Computed values

Formula; Symmetry; Case; Method; Remark; Result; experiment
Ga2SbPAs2; Imm2; on the lattice of Ga2AlPAs2; r2SCAN meta-GGA; -; "mean nearest-neighbour (NN) spacing 2.339 angstrom; average Sb-site bond length (4 nearest neighbors) 2.657 angstrom"; -
orthorhombic Sc2Se2Te; Immm; -0.5% biaxial strain in the (001) plane; r2SCAN meta-GGA; -; electron band mass 0.59 m0; -
Ni2In-type BaF2; -; at 8 GPa; WC; -; "absorption edge at α = 10 μm⁻¹ 7.162 eV; reflectance (589 nm) 7.404 %; RI at 589 nm 1.748; extinction coefficient at 589 nm 0.000; RI at 193 nm 2.030; extinction coefficient at 193 nm 0.000"; BaF2 (CaF2 structure, Fm-3m) at ambient pressure: refractive index = 1.474 (at 589 nm)
CuCr5Se8; F-43m; -; MACE-MPA-0 (machine-learned potential); -; "polycrystalline longitudinal elastic wave velocity vl 4.236 km/s; aggregate shear-wave velocity VS 2.006 km/s; ΘD (elastic) 243.4 K"; -
hexagonal MnFe6Ge6; P6/mmm; -; DFT (PBEsol); -; "density of states within about 0.4 eV of the Fermi energy 0.886 states/eV per atom; spin polarization near EF -49.93 %; maximum local spin moment 3.581 Bohr magnetons"; -
Li3AcAs2; P-3m1; -; DFT (PBEsol); -; heat of formation -0.99 eV/atom; -
trigonal Hf2SnS2Se4; P3m1; at 1 GPa; GLLB-SC; -; electron band mass 0.47 m0; -
monoclinic Ag2Co8Ni; C2/m; -; DFT (PBEsol); -; V/N 11.6 Å³ per atom; -
tetragonal Y2CoCu; P4/mmm; -; DFT (PBEsol); not the ground state; lowest optical phonon frequency at Γ (imaginary shown as negative) 90.09 cm⁻¹; -
monoclinic MgZn2; C2/c; -; r2SCAN meta-GGA; -; calculated bandgap energy 0.00 eV; MgZn2 (phase not stated): band gap = 0 eV (metallic, no gap)
AgC5N6H3; P21/c; -1.2% uniaxial strain along [001]; r2SCAN meta-GGA; doubtful: two programs disagree under PBEsol; unit-cell edge length a 3.562 angstrom; AgC5N6H3 (P21/c): a = 3.546, b = 12.373, c = 14.679 Å (single crystal, single-crystal X-ray diffraction, on the paper's own axes)
InScO3; R3m; -; SevenNet-l3i5+D3(BJ) (machine-learned potential); -; heat of formation -2.55 eV/atom; -
rhombohedral Al7P2As3Bi2; R3m; -; PET-OMat-S (machine-learned potential); -; lowest optical phonon frequency at Γ (imaginary shown as negative) 27.99 cm⁻¹; -
Nb2WMoSe8; Pmm2; -; SCAN; doubtful: it includes the strain energy of another functional's geometry; heat of formation -0.74 eV/atom; -
rhombohedral CuAg6; R-3m; at 10 GPa; DFT-LDA; -; calculated bandgap energy 0.00 eV; -
hexagonal WMo3Se8; P-6m2; -1% biaxial strain in the (0001) plane; DFT-LDA; -; harmonic average of the effective mass of holes over crystal directions 1.158 m0; -
tetragonal Pd7PbP2; I4/mmm; -; r2SCAN meta-GGA; -; "reflectance (589 nm) 56.89 %; RI at 589 nm 2.516; extinction coefficient at 589 nm 3.314; RI at 193 nm 1.449; extinction coefficient at 193 nm 1.521"; -
orthorhombic Mn4PdPt; Amm2; -; TASK; -; magnetic moment 2.64 Bohr magnetons per atom; -
monoclinic La4WAs2Te; P2/m; -; r2SCAN+SOC; -; V/N 30.6 Å³ per atom; -
orthorhombic PtAgCuAl; Pmmm; -0.8% biaxial strain in the (001) plane; EAM (force field); doubtful: it relaxed to a cell whose proportions differ from the given one's by over 8%; V/N 14.5 Å³ per atom; -
Zr2MnIr2CuAl2; P-4m2; P-4m2 order with 100% unlike pairs; r2SCAN meta-GGA; -; density of states within about 0.4 eV of the Fermi energy 0.460 states/eV per atom; -
orthorhombic Hg8SeTe7; Fmm2; -; r2SCAN meta-GGA; doubtful; "b-axis lattice constant 18.47 angstrom; c 13.06 angstrom"; -
tetragonal C4H12Cl2CoN20; P4nc; at 16 GPa; PET-OMat-S (machine-learned potential); without LO-TO splitting; highest optical phonon frequency at Γ 3508 cm⁻¹; -
Ga3Ge2; R-3m; -; HSE06 hybrid DFT; doubtful: it relaxed to a cell whose proportions differ from the given one's by over 8%; calculated bandgap energy 0.00 eV; -